Formula; Space group; Case; Method; Remark; Result; expt.
tetragonal ordered KBr0.5I0.5(110); P4/mmm; 14.8-Å-thick slab; r²SCAN; doubtful: it includes the strain energy of another functional's geometry; surface energy 0.16 J/m2; -
Sn2AsBr; Pmn21; sheet, 2 layers; rev-vdW-DF2; -; "mean distance to the nearest neighbour 2.766 Å; height between the outermost atoms 20.70 Å; mean spacing of the layers 11.49 Å"; -
orthorhombic CdPt2Sr2(100); Immm; 9.1-Å-thick slab; LDA; doubtful: it includes the strain energy of another functional's geometry; surface energy 0.94 J/m2; -
tetragonal ordered CdS0.5Se0.5(110); P4/mmm; 11.1-Å-thick slab; LDA; doubtful; density of states within about 0.2 eV of the Fermi level 0.142 states/eV per atom; -
monoclinic TiHf2ZrN4; Cm; -; MACE-MPA-0 (machine-learned potential); -; "shear modulus (Hill average) 133.9 GPa; Young's modulus (Hill average) 343.5 GPa; highest zone-centre vibration of the computed cell 530.0 cm⁻¹; energy of mixing from ZrTi3N4 and ZrHf3N4 in the C2/m structure 3.536 meV/atom; Poisson's ratio (Hill average) 0.283; longitudinal speed of sound in a polycrystal 6.619 km/s"; -
hexagonal BN; P-6m2; -; rev-vdW-DF2; -; computed smallest direct gap 4.408 eV; BN (hexagonal (h-BN), P63/mmc): smallest direct gap 6.45 eV (film, doped, 300 K, photocurrent excitation spectroscopy)
monoclinic Zr3Hf3N6SO2; Cm; -; PBEsol; -; volume 12.5 Å³/atom; -
C40 NbSi2(0001); P6_222; 8.8-Å-thick slab; PBEsol; -; work function 4.05 eV; NbSi2 (P6222): work function 4.18 eV (298 K)
Si2GeN4; P21/m; (010) surface, 6.0 Å film; PBE; -; ionization potential 6.15 eV; -
rhombohedral ordered AlP0.5As0.5; R3m; -; PBEsol; -; computed band gap 1.25 eV; -
tetragonal Zn8SeS3Te4; I-4m2; -; PBEsol; -; "density 5.270 g/cm³; mean distance to the nearest neighbour 2.430 Å; lattice constant a 8.151 Å; lattice constant c 11.46 Å; mean distance from Se to its 4 nearest neighbours 2.465 Å; mean distance from S to its 4 nearest neighbours 2.380 Å"; -
tetragonal AlCuNi; I4mm; -; LDA; -; "density of states within about 0.2 eV of the Fermi level 0.439 states/eV per atom; mean Fermi velocity 6.715 10⁵ m/s"; -
rhombohedral TiNi3ZnSiO8; R3m; -; CHGNet 0.3.0 (machine-learned potential); -; bulk modulus 136 GPa; -
orthorhombic Al2LaCeSi2(010); Imm2; 8.5-Å-thick slab; PBE; -; "mean distance to the nearest neighbour 2.677 Å; distance between the film's outermost nuclei 6.992 Å; shortest distance between two atoms 2.423 Å"; -
cubic Ag4Gd3Li; Im-3m; -; WC; -; "spin polarisation near the Fermi level -44.41 %; largest spin moment on one atom 7.055 μB"; -
thorite (ThSiO4); -; -; SevenNet-0 (machine-learned potential); -; volume 13.7 Å³/atom; volume 13.45 Å³/atom (diffraction)
rhombohedral Al2CS(11-20); R3m; 3.5-Å-thick slab; PBE; -; "mean distance to the nearest neighbour 2.011 Å; distance between the film's outermost nuclei 2.360 Å; shortest distance between two atoms 1.922 Å"; -
SrF2; -; (111) film, about 10 Å thick, with H for the outermost F; r²SCAN; -; ionization potential 5.85 eV; -
TlSe-type InTlTe2; -; -; PBE; -; volume 34.3 Å³/atom; volume 32.28 Å³/atom (diffraction)
rhombohedral CoSb2Te4; R-3m; -; optB88-vdW; -; "density of states within about 0.2 eV of the Fermi level 0.612 states/eV per atom; spin polarisation near the Fermi level 13.98 %; largest spin moment on one atom 0.526 μB"; -
CaAg; Cmcm; neutral Ag vacancy, 24-atom cell; r²SCAN; -; "mean outward shift of the defect site's first shell of neighbours 0.004 Å; largest shift of a host atom 0.066 Å"; -
trigonal Fe2AlCo3; P-3m1; -; PET-OMat-S (machine-learned potential); -; bulk modulus 187 GPa; -
hexagonal Ca3SSe2; P-6m2; -; PET-OMat-S (machine-learned potential); -; "shear modulus (Hill average) 30.21 GPa; Young's modulus (Hill average) 75.21 GPa; elastic constant C11 88.50 GPa; elastic constant C12 30.06 GPa; elastic constant C13 23.58 GPa; elastic constant C33 111.5 GPa"; -
hexagonal InAg; P-6m2; -; PBE; -; density of states within about 0.4 eV of the Fermi level 0.322 states/eV per atom; -